compound	space group	case	method	remark	formation energy from the elements [eV/atom]	expt.
Hf1 O8 Sn2 Ti1	P-1, no. 2	-	MS2	doubtful: it includes the strain energy of another functional's geometry	-2.51	-
MgSnO3	R32	-	r2SCAN+rVV10	doubtful: it includes the strain energy of another functional's geometry	-2.45	-
cubic perovskite BaFeO$_{3}$	-	-	MS2	doubtful: it includes the strain energy of another functional's geometry	-2.11	-
Cd1 Ge1 S1 Te1	R3m, no. 160	-	DFT-PBEsol	-	-0.27	-
Fe1 Ru1	Pm-3m, no. 221	-	WC	-	0.20	-
2H-silicon carbide	-	wurtzite starting geometry	DFT (r2SCAN)	doubtful: it includes the strain energy of another functional's geometry	-0.36	SiC (F-43m): formation enthalpy -73.1 kJ/mol, or -0.379 eV per atom (give or take 0.033, at 298 K)
Cd2 S3 Se2 Zn3	R3m, no. 160	-	DFT-PBE	-	-0.68	-
Bi1 Sb1 Se3	C2/m, no. 12	-	DFT (r2SCAN)	doubtful: it includes the strain energy of another functional's geometry	-0.34	-
O5 W1 Zr1	Pmn2$_{1}$, no. 31	-	DFT-PBE	doubtful: it includes the strain energy of another functional's geometry	-2.61	-
Co1 Pb1 Sn2	Cmce, no. 64	-	DFT-PBE	-	0.11	-
Ge1 Mg1 O6 Sn2	R3, no. 146	-	TPSS	doubtful: it includes the strain energy of another functional's geometry	-1.79	-
La2Ge	P63/mmc	-	LAK	doubtful: it includes the strain energy of another functional's geometry	-0.50	-
indium(III) antimonide	P4/nmm, no. 129	-	PET-MAD-S 1.6 (machine-learned potential)	doubtful: it includes the strain energy of another functional's geometry	0.00	InSb (cubic, F-43m): formation enthalpy -30.5 kJ/mol (298 K)
Cd3 Cu5 O8	Imm2, no. 44	-	DFT (LDA)	doubtful: it includes the strain energy of another functional's geometry	-0.74	-
ordered W$_{0.5}$Mo$_{0.5}$Te$_{2}$	-	two-dimensional (2D) nanosheet	rSCAN	doubtful: it includes the strain energy of another functional's geometry	-0.17	-
Ag1 Cu3 Pt1	R3m, no. 160	-	DFT-PBE	-	-0.01	-
C1 Hf1 N1 Ta1	Pmm2, no. 25	-	MACE-MPA-0 (machine-learned potential)	-	-0.77	-
Al1 Ga3 In2 N6	P3m1, no. 156	-	DFT (r2SCAN)	-	-0.54	-
Cu2Tl2SSe3	C2	-	DFT (r2SCAN)	doubtful: it includes the strain energy of another functional's geometry	-0.30	-
CuSbH4	Cmmm	-	rev-vdW-DF2	-	0.53	-
TiSnS4	I-4m2	-	DFT-PBEsol	-	-0.70	-
Cd1 Mg3 S6 Zn2	P3m1, no. 156	-	DFT-PBE	doubtful: it includes the strain energy of another functional's geometry	-1.08	-
stannic oxide	P6$_{2}$22, no. 180	-	DFT-PBEsol	doubtful: it includes the strain energy of another functional's geometry	-1.28	SnO2 (tetragonal, P42/mnm): formation enthalpy -577.6 kJ/mol (298.15 K)
N5 Ti3 V1 Zr1	I4mm, no. 107	-	MACE-MPA-0 (machine-learned potential)	-	-1.58	-
osmium ditelluride	Pa-3, no. 205	-	DFT-PBE	doubtful: it includes the strain energy of another functional's geometry	-0.07	-
Ni6SbS2	I4mm	-	MACE-MPA-0 (machine-learned potential)	-	-0.23	-
Se2 Ta1 Te2 W1	P3m1, no. 156	-	DFT-PBE	doubtful: it includes the strain energy of another functional's geometry	-0.34	-
Al1 Cu1	Pm-3m, no. 221	starting from the P4/mmm structure	DFT (r2SCAN)	doubtful: it includes the strain energy of another functional's geometry	-0.17	Al1 Cu1 (C2/m): formation enthalpy -9.8 kcal/mol (298 K)
B2 Co1 Fe3	Fmm2, no. 42	-	optB86b-vdW	doubtful: it includes the strain energy of another functional's geometry	-0.32	-
Al2 La1 O6 Y1	I-42m, no. 121	-	DFT (LDA)	doubtful: it includes the strain energy of another functional's geometry	-3.64	-
Li1 S3 Sn1	P4mm, no. 99	-	DFT-PBE	-	-0.26	-
CaGe2	P-3m1	-	DFT-PBEsol	-	-0.51	-